Calculations on Ni₄GdSi (Cmmm) with GGA-PBEsol yield a magnetic moment of 1.18 Bohr magnetons per atom. When it is measured, the saturation moment per atom is 1.2 μB (powder, 5 K, magnetisation in 50 kOe).
With v2-sregTM, we obtain for Mn₂YGe₂ (Fmmm) a magnetic moment of 0.81 Bohr magnetons per atom.
With PBEsol+SOC, we obtain for a (10-10) slab of SnTi₂ (thickness of about 8 Å, with substitution of the outermost Sn by Ga) a magnetic moment of 0.15 Bohr magnetons per atom.
Calculations on Fe3Ga2Ge4 (Cmcm) with HSE yield a magnetic moment of 0.67 Bohr magnetons per atom.